ZrSe<sub>3</sub> (zirconium triselenide) (#11) by r²SCAN+D3(BJ) -> shortest distance from Se to its first shell of neighbours 2.346 Å, longest distance from Se to its first shell of neighbours 2.883 Å
Ge<sub>2</sub>NbAsTe<sub>5</sub> (#156) by optB88-vdW -> volume 28.9 Å³/atom
TaVO5 (P21/m) by HSEsol -> calculated smallest direct gap 3.193 eV
LaScO<sub>3</sub> (lanthanum scandate) (#156), using the LaYO<sub>3</sub> cell parameters by DFT-PBE -> calculated band gap 3.33 eV; vs experimental value: unstrained LaScO3 (Pnma): band gap = 6.0 eV (onset of optical conductivity)
Hf<sub>2</sub>WTaO<sub>8</sub> (#65), (001) plane strained biaxially by -1% by SevenNet-l3i5 (machine-learned potential) -> volume 12.5 Å³/atom
rocksalt cesium chloride (#225), uniaxially strained by +1% along [111], zero transverse strain by DFT-PBEsol -> calculated band gap 4.86 eV; vs experimental value: unstrained CsCl (Pm-3m): band gap = 8.3 eV
PbCdH₄ (P4/mmm, No. 123) by DFT-PBE -> energy of formation 0.49 eV/atom
ordered Ta<sub>0.5</sub>Nb<sub>0.5</sub>O<sub>2</sub> (#47) by DFT-r2SCAN -> volume 11.8 Å³/atom
TiVO<sub>4</sub> (#65), (100) plane strained biaxially by -0.75% by DFT-PBE -> lattice constant a 6.534 Å, lattice constant b 6.528 Å, lattice constant c 2.884 Å, density 4.395 g/cm³, mean distance to the nearest neighbour 1.929 Å, shortest distance from O to its first shell of neighbours 1.916 Å
cubic sodium molybdate, (001) plane strained biaxially by +2% by DFT-PBEsol -> static permittivity 7.2; vs experimental value: unstrained Na2MoO4 (Fd-3m): static permittivity = 4.1 (ceramic, microwave, 13.394 GHz)
ordered InTe<sub>0.75</sub>S<sub>0.25</sub> (#65), (001) plane strained biaxially by -0.8% by DFT-PBE -> longest distance from In to its first shell of neighbours 3.683 Å, strain normal to the (001) plane 0.544 %
LiAg<sub>3</sub> (#221) by DFT-r2SCAN (remark: doubtful) -> density of states within about 0.2 eV of the Fermi level 0.323 states/eV per atom, mean Fermi velocity 10.10 10⁵ m/s
TiNbSi<sub>4</sub> (#22), -2.25% (001) biaxial strain, out-of-plane dimension fixed by DFT-PBEsol -> density of states within about 0.2 eV of the Fermi level 0.260 states/eV per atom, energy relative to the unstrained cell 19.70 meV/atom, mean in-plane stress, positive in tension -10.23 GPa
Pd<sub>2</sub>CoNiO<sub>4</sub> (#10), -4.5% [001] uniaxial strain by DFT-PBEsol -> lattice constant a 4.956 Å, lattice constant b 2.868 Å, lattice constant c 5.849 Å, density 8.055 g/cm³, mean distance to the nearest neighbour 1.898 Å, shortest distance from Pd to its first shell of neighbours 1.938 Å
CSi<sub>5</sub>N<sub>8</sub> (#82) by DFT (LDA) (remark: doubtful) -> hole mass (harmonic mean over directions) 1.429 m_e
InAlTe2 (R-3m), +1.2% uniaxial strain along [11-20] by DFT-PBE -> lattice constant a 4.160 Å, lattice constant c 23.30 Å, density 5.619 g/cm³, mean distance to the nearest neighbour 2.976 Å, shortest distance from Al to its first shell of neighbours 2.848 Å, longest distance from Al to its first shell of neighbours 2.871 Å
ordered Ga<sub>0.5</sub>Al<sub>1.5</sub>O<sub>3</sub> (#146), +1% [0001] uniaxial strain by DFT-PBEsol -> volume 8.9 Å³/atom
ordered In<sub>0.5</sub>Ga<sub>0.5</sub>Se (#123) by r²SCAN+D3(BJ) -> energy of formation -0.47 eV/atom
ZrSiC<sub>2</sub> (#156) by revPBE (remark: doubtful) -> mean electron mass 0.74 m_e
chalcopyrite ZGP (#122) by DFT-PBEsol -> volume 19.7 Å³/atom; vs experimental value: volume = 20.05 Å³/atom (diffraction)
GaB3N2P2 (Imm2), +0.8% biaxial strain in the (010) plane by DFT (LDA) -> volume 13.9 Å³/atom
MoCrO<sub>6</sub> (#38), (001) plane strained biaxially by +1.5% by DFT-HSE06 -> calculated band gap 2.72 eV
SrO (P63/mmc), started as P63/mmc by MACE-MPA-0 (machine-learned potential) -> energy relative to the rocksalt structure 47.06 meV/atom
TiP (Fm-3m), started as rocksalt by DFT-r2SCAN -> calculated band gap 0.00 eV
ordered Mg<sub>0.5</sub>Hg<sub>0.5</sub>S (#160), +3% (0001) biaxial strain, out-of-plane dimension fixed by DFT-r2SCAN -> energy relative to the unstrained cell 17.50 meV/atom, mean in-plane stress, positive in tension 3.675 GPa
CuGaSSe (#156), -1.5% [0001] uniaxial strain by DFT-PBEsol -> calculated band gap 0.00 eV; vs experimental value: unstrained CuGaSSe (I-42d): band gap = 2.08 eV (experimental value quoted from Samanta)
SnMgO<sub>2</sub> (#99) by PBE0@PBE -> calculated band gap 2.93 eV
Sn<sub>2</sub>GeSiO<sub>8</sub> (#10), (001) plane strained biaxially by +1.5% by DFT-PBE -> hole mass (harmonic mean over directions) 1.685 m_e, energy relative to the unstrained cell 4.690 meV/atom, mean in-plane stress, positive in tension 4.683 GPa
TiNb4VN6 (Pmm2), at 8 GPa by BLYP -> density of states within about 0.4 eV of the Fermi level 0.533 states/eV per atom
ordered Mg<sub>0.5</sub>Zn<sub>0.5</sub>Se (#156) by DFT-PBE -> volume 25.3 Å³/atom
WS<sub>2</sub> (tungsten disulphide) (#194), (0001) plane strained biaxially by +3.6% by PBE+D3(BJ) -> energy relative to the unstrained cell 39.23 meV/atom, mean in-plane stress, positive in tension 9.576 GPa
Mo2S2SeTe (P3m1), +2.4% biaxial strain in the (0001) plane by PET-OMat-S+D3(BJ) (machine-learned potential) -> energy relative to the unstrained cell 14.71 meV/atom, mean in-plane stress, positive in tension 4.934 GPa